{"compound": "RbKPb2As2", "space_group": "P3m1", "method": "HSE06", "electron effective mass m* [m_0]": 0.23}
{"compound": "wurtzite CdSe", "lab value": "volume = 28.05 Å³/atom (diffraction)", "method": "MACE-MPA-0 (machine-learned potential)", "cell volume per atom [Å3/atom]": 30.3}